mBJ run on Ge4SSe3 in Pm finished: calculated widest gap near the Fermi level = 1.153 eV, calculated gap between filled and empty levels = 1.153 eV [experiment: GeS0.25Se0.75 (alloy, Pnma): band gap 1.27 eV (nanostructure, diffuse reflectance)]
PBE0@PBE run on NaBH4 (sodium tetrahydroborate) in P42/nmc, neutral Vac_H, 24-atom host supercell (remark: doubtful) finished: calculated widest gap near the Fermi level = 3.264 eV